Computed values

* TiTaAl6 (#65), Al_Ti⁰, 32-atom cell, from the pure elements: r2SCAN meta-GGA (remark: doubtful: it includes the strain energy of another functional's geometry) E_form 2.80 eV
* Ti3AgS3 (0001) surface (#194), 6.7 Å film: DFT-LDA near-Fermi-level density of states (DOS, window half-width ≈ 0.2 eV) 1.094 states/eV per atom
* Zr4Co7Si6 (Im-3m): r2SCAN meta-GGA near-Fermi-level density of states (DOS, window half-width ≈ 0.4 eV) 0.513 states/eV per atom
* Sn2Ge2Se3Te (#6): DFT-LDA formation enthalpy -0.25 eV atom⁻¹
* GeSc2Se2Te2 (#160), V_Sc⁰ (next to 3 Se and 3 Te), 28-atom cell: rVV10 average outward displacement of the defect's nearest neighbors 0.008 Å, max. displacement of host atoms 0.594 Å
* cubic NaZnF3: DFT (PBE) frequency of the highest optical mode at Γ in the computed cell 542.4 cm⁻¹
* GeSb2Se2Te2 (R3m): DFT (PBEsol) (remark: doubtful: it includes the strain energy of another functional's geometry) formation enthalpy -0.14 eV atom⁻¹
* α-MoO3 (Pnma), sheet, 1 layer: optB88-vdW cleavage energy 0.48 J m⁻²
* rock-salt PbS (001) surface, 15.0 Å film: r2SCAN meta-GGA theoretical direct gap Eg,dir 1.064 eV; vs observed: bulk PbS (rocksalt, Fm-3m): smallest direct gap 0.41 eV (300 K, direct)
* Mg3ZnSe4 (R-3m): DFT (PBEsol) C13 39.73 GPa, C33 127.8 GPa, C44 40.67 GPa, isotropic Poisson ratio (VRH) 0.252, speed of sound (longitudinal, polycrystalline) 5.095 km/s, transverse sound velocity vt of the polycrystalline aggregate 2.934 km/s
* Si5GeN8 (#166): DFT (PBEsol) enthalpy of mixing ΔH_mix from the Fd-3m end members Si3N4 and Ge3N4 39.88 meV atom⁻¹
* zinc-blende SiGe (#216), V_Ge⁰, 32-atom cell, Ge-rich: SevenNet-l3i5 (machine-learned potential) E_form 2.20 eV
* ZnGa2S4, Al_Zn in a sheet, 1 in 4: MACE-MPA-0 (machine-learned potential) energy of substitution -1.66 eV
* rhombohedral WS2, isolated sheet, 4 layers: rev-vdW-DF2 theoretical direct gap Eg,dir 1.701 eV; vs observed: bulk WS2 (3R, R3m): smallest direct gap 2.06 eV (77 K, A exciton transition energy, exciton binding not added)
* CsK4 (C2/m), (010) surface, 11.0 Å film: r2SCAN meta-GGA surface energy per unit area 0.10 J m⁻²
* Sn3Ge2C3 (Cmm2): PET-MAD-S 1.6 (machine-learned potential) average volume per atom 18.5 Å³/atom
* RuSe2 (100) surface (#58), 4.9 Å film: DFT (PBEsol) theoretical E_gap 0.00 eV; vs observed: bulk RuSe2 (Pa-3): optical gap 1.0 eV (300 K, direct)
* InGa3As4 (Cm): DFT (PBEsol) unit-cell parameter a 15.18 Å, unit-cell parameter b 4.080 Å, cell length c 7.068 Å, theoretical density 5.340 g/cc, avg. NN distance rNN 2.482 Å, lattice parameter β (conventional cell) 117.6 °
* In2Sc3N5 (#12): DFT (PBEsol) formation enthalpy -1.16 eV atom⁻¹
* HfZrCl8 (#3): r2SCAN+rVV10 (remark: doubtful) directionally averaged hole effective mass (harmonic mean) 2.012 mₑ
* MgGeO3 (#12): RPBE directionally averaged hole effective mass (harmonic mean) 3.247 mₑ
* orthorhombic Co2P: DFT (PBEsol) average volume per atom 10.2 Å³/atom; vs observed: volume 10.92 Å³/atom (diffraction)
* In4Se3S (#8): DFT-LDA (remark: doubtful: the gap is so narrow that the bands may be inverted) directionally averaged hole effective mass (harmonic mean) 0.077 mₑ
* K2Cd2O3 (#14): PBE+D3(BJ) formation enthalpy -1.20 eV atom⁻¹